Computed values

Within rev-vdW-DF2, InGaSe2 in P3m1 is found to have a unit-cell parameter a of 3.914 Å, a unit-cell edge length c of 32.95 Å, a volumetric mass density of 5.203 g cm⁻³, an average nearest-neighbor distance ⟨dNN⟩ of 2.566 Å and a minimum pair distance r_min around Ga sites of 2.455 Å. Hf3FeNi6 in P-1 was studied in DFT (PBE), where its unit-cell parameter a equals 6.518 Å, its length of lattice vector b equals 6.579 Å and its unit-cell edge length c equals 7.575 Å. WMoO6 in Imma (at 2 GPa) was studied in r2SCAN meta-GGA, where its unit-cell parameter a equals 7.470 Å, its length of lattice vector b equals 7.471 Å, its unit-cell edge length c equals 7.954 Å, its volumetric mass density equals 5.623 g cm⁻³, its average nearest-neighbor distance ⟨dNN⟩ equals 1.810 Å and its shortest center-to-vertex distance in the Mo coordination polyhedron equals 1.721 Å. ordered In0.75Ga0.25Se0.75S0.25 in P3m1 (+0.8% equibiaxial strain in (0001)) was studied in PBE+D3(BJ), where its unit-cell parameter a equals 3.958 Å, its unit-cell edge length c equals 16.21 Å, its volumetric mass density equals 5.159 g cm⁻³, its average nearest-neighbor distance ⟨dNN⟩ equals 2.594 Å, its shortest center-to-vertex distance in the S coordination polyhedron equals 2.552 Å and its maximum first-shell bond length around sulfur equals 2.552 Å. In experiments on LaPd2Ge2 (I4/mmm), a = 4.338, c = 10.063 Å (CeAl2Ga2 type). LaPd2Ge2 in I4/mmm was studied in DFT (PBE), where its unit-cell parameter a equals 4.411 Å, its unit-cell edge length c equals 10.19 Å, its volumetric mass density equals 8.324 g cm⁻³, its average nearest-neighbor distance ⟨dNN⟩ equals 2.707 Å, its shortest center-to-vertex distance in the La coordination polyhedron equals 3.366 Å and its maximum first-shell bond length around lanthanum equals 3.370 Å. In the lab, unstrained CdF2 (Fm-3m) shows a = 5.393 Å (300 K) and a density of 6.33 g/cm³ (298 K). cubic CdF2 (+1% equibiaxial strain in (111)) was studied in DFT (PBE), where its unit-cell parameter a equals 5.504 Å, its volumetric mass density equals 5.995 g cm⁻³, its average nearest-neighbor distance ⟨dNN⟩ equals 2.352 Å, its shortest center-to-vertex distance in the Cd coordination polyhedron equals 2.352 Å, its maximum first-shell bond length around cadmium equals 2.393 Å and its ε⊥ (normal to the (111) plane) equals -1.352 %. InGa3Al2N6 in Cm (+1% equibiaxial strain in (001)) was studied in r2SCAN meta-GGA, where its unit-cell parameter a equals 16.97 Å, its length of lattice vector b equals 3.240 Å, its unit-cell edge length c equals 5.181 Å, its volumetric mass density equals 5.386 g cm⁻³, its average nearest-neighbor distance ⟨dNN⟩ equals 1.935 Å and its shortest center-to-vertex distance in the Ga coordination polyhedron equals 1.911 Å. Within DFT (PBEsol), ordered Mg2Sn0.5Si0.5O4 in P3m1 (uniaxial strain ε = +1% along [0001]) is found to have a unit-cell parameter a of 6.008 Å, a unit-cell edge length c of 5.075 Å, a volumetric mass density of 3.893 g cm⁻³, an average nearest-neighbor distance ⟨dNN⟩ of 1.866 Å, a shortest center-to-vertex distance in the Si coordination polyhedron of 1.659 Å and a maximum first-shell bond length around silicon of 1.666 Å. ordered MoSeTe0.25S0.75 in Cm (uniaxial strain ε = +3% along [100]) was studied in PBE+D3(BJ), where its unit-cell parameter a equals 26.88 Å, its length of lattice vector b equals 3.252 Å, its unit-cell edge length c equals 5.616 Å, its volumetric mass density equals 6.416 g cm⁻³, its average nearest-neighbor distance ⟨dNN⟩ equals 2.490 Å and its shortest center-to-vertex distance in the Se coordination polyhedron equals 2.520 Å. Within r2SCAN meta-GGA, In2Ga4As5Sb in P3m1 is found to have a unit-cell parameter a of 4.162 Å, a unit-cell edge length c of 20.55 Å, a volumetric mass density of 5.414 g cm⁻³, an average nearest-neighbor distance ⟨dNN⟩ of 2.522 Å, a shortest center-to-vertex distance in the In coordination polyhedron of 2.597 Å and a maximum first-shell bond length around indium of 2.719 Å. Within PBE+D3(BJ), Be2BiI in P3m1 is found to have a unit-cell parameter a of 4.121 Å, a unit-cell edge length c of 6.846 Å, a volumetric mass density of 5.837 g cm⁻³ and an average nearest-neighbor distance ⟨dNN⟩ of 2.461 Å. Experiment gives unstrained La3Si2 (P4/mbm) a = 7.87, c = 4.5 Å and a density of 5.633 g/cm³ (X-ray). La3Si2 in P4/mbm (-2.4% equibiaxial strain in (001)) was studied in r2SCAN meta-GGA, where its unit-cell parameter a equals 7.746 Å, its unit-cell edge length c equals 4.562 Å, its volumetric mass density equals 5.737 g cm⁻³, its average nearest-neighbor distance ⟨dNN⟩ equals 2.872 Å, its shortest center-to-vertex distance in the Si coordination polyhedron equals 2.386 Å and its maximum first-shell bond length around silicon equals 2.386 Å. TiV4Si3 in I4/mcm (+1.2% equibiaxial strain in (001)) was studied in r2SCAN meta-GGA, where its unit-cell parameter a equals 9.622 Å, its unit-cell edge length c equals 4.651 Å, its volumetric mass density equals 5.181 g cm⁻³, its average nearest-neighbor distance ⟨dNN⟩ equals 2.466 Å, its shortest center-to-vertex distance in the Si coordination polyhedron equals 2.326 Å and its maximum first-shell bond length around silicon equals 2.727 Å. Within r2SCAN meta-GGA, ordered Ta0.25Nb0.75N in R-3m is found to have a unit-cell parameter a of 3.121 Å, a unit-cell edge length c of 30.48 Å, a volumetric mass density of 9.990 g cm⁻³, an average nearest-neighbor distance ⟨dNN⟩ of 2.193 Å, a shortest center-to-vertex distance in the N coordination polyhedron of 2.174 Å and a maximum first-shell bond length around nitrogen of 2.237 Å. Rb3PdCoO4 in Cmcm was studied in PBE+U, where its unit-cell parameter a equals 6.356 Å, its length of lattice vector b equals 9.861 Å and its unit-cell edge length c equals 11.13 Å. Within DFT (PBE), YMnNi2Pb2 in Amm2 is found to have a unit-cell parameter a of 4.281 Å, a length of lattice vector b of 16.84 Å and a unit-cell edge length c of 9.746 Å. La4Os4Fe2O19 in I222 was studied in PBE+U, where its unit-cell parameter a equals 8.983 Å, its length of lattice vector b equals 9.051 Å and its unit-cell edge length c equals 9.211 Å. TaWSe2Te2 in P-6m2 was studied in rev-vdW-DF2, where its unit-cell parameter a equals 3.487 Å, its unit-cell edge length c equals 13.48 Å, its volumetric mass density equals 9.104 g cm⁻³, its average nearest-neighbor distance ⟨dNN⟩ equals 2.673 Å, its shortest center-to-vertex distance in the Te coordination polyhedron equals 2.731 Å and its maximum first-shell bond length around tellurium equals 2.731 Å. Within DFT-LDA, Na2TaNbO6 in Fm-3m (at 2.5 GPa) is found to have a unit-cell parameter a of 7.811 Å, a volumetric mass density of 5.795 g cm⁻³, an average nearest-neighbor distance ⟨dNN⟩ of 2.113 Å and an avg. NN distance at the Na site (12 neighbors) of 2.762 Å. Experiment gives Ti2N (I41/amd) a = 4.198, c = 8.591 Å (delta', ThSi2 type, 298 K, composition about 38 at.% N). Experiment gives Ti2N (P42/mnm) a density of 4.913 g/cm³ (X-ray density). δ′-Ti2N in I41/amd was studied in DFT (PBEsol), where its unit-cell parameter a equals 4.108 Å, its unit-cell edge length c equals 8.775 Å, its volumetric mass density equals 4.922 g cm⁻³, its average nearest-neighbor distance ⟨dNN⟩ equals 2.031 Å, its shortest center-to-vertex distance in the Ti coordination polyhedron equals 2.031 Å and its maximum first-shell bond length around titanium equals 2.060 Å. ordered Cd0.1Zn0.9 in Amm2 was studied in r2SCAN meta-GGA, where its unit-cell parameter a equals 4.445 Å, its length of lattice vector b equals 2.777 Å, its unit-cell edge length c equals 24.24 Å, its volumetric mass density equals 7.778 g cm⁻³, its average nearest-neighbor distance ⟨dNN⟩ equals 2.708 Å and its shortest center-to-vertex distance in the Zn coordination polyhedron equals 2.693 Å. K5CuSe3 in P-62m (-1.5% equibiaxial strain in (0001)) was studied in DFT (PBEsol), where its unit-cell parameter a equals 8.510 Å, its unit-cell edge length c equals 4.842 Å, its volumetric mass density equals 2.712 g cm⁻³, its average nearest-neighbor distance ⟨dNN⟩ equals 2.842 Å, its shortest center-to-vertex distance in the Se coordination polyhedron equals 2.376 Å and its maximum first-shell bond length around selenium equals 2.376 Å. Within DFT (PBEsol), Ti5Mo2C3N4 in Imm2 (-3% equibiaxial strain in (100)) is found to have a unit-cell parameter a of 3.068 Å, a length of lattice vector b of 4.124 Å, a unit-cell edge length c of 20.52 Å, a volumetric mass density of 6.693 g cm⁻³, an average nearest-neighbor distance ⟨dNN⟩ of 2.062 Å and a shortest center-to-vertex distance in the C coordination polyhedron of 2.062 Å. Within DFT (PBE), VPt2Ni in P21/m is found to have a unit-cell parameter a of 4.698 Å, a length of lattice vector b of 5.395 Å, a unit-cell edge length c of 8.878 Å and a conventional-cell β of 100.7 °.